First-principles data

crystal; symmetry; case; functional; remark; result; experiment
monoclinic CsMo2O13P3; #13; -; r2SCAN+U; -; theoretical band gap 2.6 eV; -
NaTl-type InLi; -; compare: mixture; RPBE; -; "volume in RPBE 21.43 Å³ per atom; formation energy in RPBE -0.246 eV per atom"; volume = 19.53 Å³/atom (diffraction)
orthorhombic EuPO2N; #36; -; r2SCAN+rVV10; -; volume 13 Å³ per atom; -
trigonal Sn2ZnIr2; #164; -; r2SCAN; -; magnetic moment 0.0 μB per atom; -
monoclinic Ga4Cu3TlO12; #12; -; r2SCAN; -; "density 6.25 g/cm³; energy above competing phases 60 meV/atom; cohesive energy 4.28 eV/atom"; -
tetragonal HgMgTe2; #122; -; a learned potential, at 300 K with vibrations, on a structure that the potential relaxed and DFT didn't; -; volume at 300 K with vibrations by a learned potential 33.42 Å³ per atom; -
alpha-MoTe2; -; -; r2SCAN; -; density 7.20 g/cm³; density = 7.7 g/cm³ (hexagonal, 298 K)
monoclinic P2NH3S2; #8; -; r2SCAN+D4; -; magnetic moment 0.0 μB per atom; -
β-OsP4; #2; -; r2SCAN+rVV10; -; "density 6.70 g/cm³; energy above competing phases -37 meV/atom; cohesive energy 5.03 eV/atom"; density = 6.73 g/cm³ (h (triclinic), 298 K, X-ray density)
cubic K3AsS4; #217; -; HSE06; -; theoretical band gap 3.2 eV; -
trigonal In2CaAsP; #164; -; r2SCAN+rVV10; -; volume 25 Å³ per atom; -
SrMn3O4; I-42m; -; r2SCAN+U; the magnetic order is undecided; magnetic moment 0.0 μB per atom; -
tetragonal PbLaCa2N; #123; -; PBE; -; formation energy -0.9 eV per atom; -
orthorhombic IrScS3; #62; -; r2SCAN; -; electronic permittivity by r2SCAN 14.09; -
trigonal LuK3Br6; #163; -; r2SCAN+rVV10; -; "density 3.40 g/cm³; energy above competing phases 31 meV/atom; cohesive energy 3.64 eV/atom"; -
cubic GaOs; #221; -; PBE; -; theoretical band gap 0.0 eV; -
Ca7Gd2O10; R-3m; -; r2SCAN; -; formation energy -3.3 eV per atom; -
tetragonal ZnFe7C; #119; -; PBE; -; volume 11 Å³ per atom; -
trigonal SrSi2; #164; -; derived from the RPA on formation and cohesion (on PBEsol's orbitals); -; formation energy of a compound per Sr atom by the RPA -1.12 eV; -
triclinic Si3B4O12; #1; -; PBE; -; formation energy -2.5 eV per atom; -
orthorhombic MnKI3; #62; -; r2SCAN+U; -; theoretical least direct gap 3.18 eV; -
LiNiBeSi; I4/mmm; -; r2SCAN; -; volume 10 Å³ per atom; -
orthorhombic NiMoAs; #62; -; PBE; -; volume 14 Å³ per atom; -
Mn2Se3; P-3m1; -; r2SCAN; -; "density 5.30 g/cm³; energy above competing phases 38 meV/atom; cohesive energy 3.55 eV/atom; states at Fermi level 0.21 per eV per atom"; -
tetragonal CuCsF3; #140; -; r2SCAN+rVV10; -; formation energy -2.4 eV per atom; -
monoclinic Ta2MgS4; #12; -; r2SCAN; -; volume 18 Å³ per atom; -
orthorhombic MgNaF3; #63; -; HSE06; -; theoretical band gap 9.1 eV; -
monoclinic TiInCl3; #15; -; r2SCAN+U+rVV10; -; "largest atomic moment 1.48 μB; magnetisation 0.00 T"; -
monoclinic AlOBr; #14; -; r2SCAN+D4; -; volume 21 Å³ per atom; -
CuMnSeI; I212121; transition: Néel; r2SCAN fit to orders, Monte Carlo; -; Néel temperature by the fit to orders 206 K; -
tetragonal Ca2BaSb2; #139; -; r2SCAN+rVV10; -; magnetic moment 0.0 μB per atom; -
rock-salt AgBr; -; -; HSEsol; -; formation energy -0.5 eV per atom; formation enthalpy = -100.37 kJ/mol (298 K)